First-principles data

## Mg2Cd3Te5 (I-4m2)
HSE06 results
calculated band-gap energy: 2.14 eV
experiment: Cd0.6Mg0.4Te (alloy, F-43m): band gap 2.35 eV (film, 5 K)

## In7 Sn2 (P-31m), +0.8% equibiaxial strain in (11-20)
HSE06 results
lowest zone-centre optic mode frequency (negative when imaginary): 29.61 cm⁻¹

## Pd1 Rh2 Si2 (P4/mbm)
LDA results
E_f: -0.78 eV/atom

## rock-salt potassium fluoride, +1.6% (111) biaxial strain, out-of-plane dimension fixed
r2SCAN results
calculated band-gap energy: 6.73 eV
experiment: unstrained KF (rocksalt, Fm-3m): band gap 10.7 eV

## Mn1 Pt5 (P4/mmm)
PBEsol+DMFT results
remark: not the ground state
largest lasting magnetic moment of any d shell in the paramagnetic regime: 3.856 μB
highest instantaneous on-site magnetic moment of the d electrons: 3.972 μB

## ordered NaInS1.5Se0.5 (C2)
r2SCAN results
E_f: -1.06 eV/atom

## ordered Mg0.75Zn0.25Te (I-42m)
r2SCAN results
remark: without LO-TO splitting
highest-frequency Γ mode without LO–TO splitting: 274 cm⁻¹

## K2AgIrCl6 (P-3m1), +0.5% uniaxial strain along [1-100]
HSE06 results
calculated lowest direct band-gap energy E_dir: 3.589 eV
E_strain: 0.047 meV per atom
applied uniaxial stress (σ > 0 for tension): 0.071 GPa

## orthorhombic barium disilicide (Pnma), uniaxial strain ε = +1.5% along [001]
HSE06 results
calculated band-gap energy: 1.37 eV
experiment: unstrained BaSi2 (Pnma): band gap 1.3 eV

## ordered ZrGe0.5Sn0.5O4 (I-4)
r2SCAN results
E_f: -2.77 eV/atom

## Hg3 S2 Se1 (Cmc21)
r2SCAN results
remark: without LO-TO splitting
highest-frequency Γ mode without LO–TO splitting: 271 cm⁻¹

## NbRhCoZn (I-4m2), at 20 GPa
HSE06 results
remark: without LO-TO splitting
highest-frequency Γ mode without LO–TO splitting: 268 cm⁻¹

## Al5 Pt1 Ru4 (P4/mmm)
HSE06 results
average DOS within approximately ±0.2 eV of the Fermi level: 0.427 states/eV per atom

## F6 In2 Mn1 Zn1 (Fm-3m), -2% equibiaxial strain in (110)
PBEsol+SOC results
maximum spin magnetic moment on a single atom: 4.532 μB
magnitude of the largest atomic orbital magnetic moment: 0.000 μB

## O1 Pd1 Ti2 Zr1 (I4/mcm)
PBEsol results
bulk resistivity at room temperature: 55.7 μΩ·cm

## GaAlP2 (P-4m2), +0.5% biaxial strain in the (001) plane
r2SCAN results
atomic volume: 20.5 Å³/atom

## ScZrRuCo (P4mm), -1.2% biaxial strain in the (100) plane
TPSS results
remark: doubtful
mean Fermi speed: 3.505 10⁵ m/s

## Mo1 Ru9 Ti2 (P-3m1)
PBEsol results
lowest zone-centre optic mode frequency (negative when imaginary): 93.95 cm⁻¹

## Ag1 Cu2 Ni1 (I-4m2)
HSE06 results
lowest zone-centre optic mode frequency (negative when imaginary): 122.1 cm⁻¹

## Cd2 S4 Si1 (I-42m), uniaxial strain ε = +1% along [100]
LDA results
atomic volume: 23.1 Å³/atom

## MgAlIn2 (I-4m2), +3% biaxial strain in the (001) plane, other dimensions held
TM results
average DOS within approximately ±0.2 eV of the Fermi level: 0.416 states/eV per atom
mean Fermi speed: 12.04 10⁵ m/s
average in-plane stress (tensile positive): 3.168 GPa

## ordered CuIn0.5Ga0.5Te2 (I-42m), +1.5% equibiaxial strain in (001)
WC results
atomic volume: 28.7 Å³/atom

## Mo3AsP2 (P-6m2)
r²SCAN+SOC results
calculated band-gap energy: 0.00 eV

## zirconium trisulfide (P21/m), uniaxial strain ε = +2% along [100]
GFN1-xTB (tight binding) results
remark: doubtful: it relaxed to a cell whose proportions differ from the given one's by over 8%
lowest zone-centre optic mode frequency (negative when imaginary): 77.66 cm⁻¹

## Cl6 Cs2 In1 Li1 (P-3m1)
PBEsol results
ε(0): 8.9

## Br6 Cu2 Mo1 (R-3), +2.4% equibiaxial strain in (0001)
r²SCAN+D3(BJ) results
lowest zone-centre optic mode frequency (negative when imaginary): 44.33 cm⁻¹

## Cu2 Ge1 Mg1 Se1 Te3 (Cm), at the lattice parameters of MgCu2SiTe3Se
r²SCAN0 results
calculated band-gap energy: 1.93 eV

## low-pressure magnesium boron nitride
LDA results
atomic volume: 12.0 Å³/atom
experiment: volume 12.46 Å³/atom (diffraction)

## Cl4 Pd1 Pt1 S4 (P-1)
r²SCAN+D3(BJ) results
E_f: -0.51 eV/atom

## ordered AlP0.5As0.25Sb0.25 (P-4m2)
LDA results
atomic volume: 22.5 Å³/atom

## Li4 N6 Sn2 Sr3 (C2/m)
SevenNet-0 (machine-learned potential) results
remark: doubtful: the cell is unstable against strain in DFT
incompressibility: 70 GPa

## In2 Rh1 (P4/mmm)
RPA@r²SCAN results
remark: doubtful: it includes the strain energy of another functional's geometry
total energy with respect to the I4/mcm structure: 34.82 meV per atom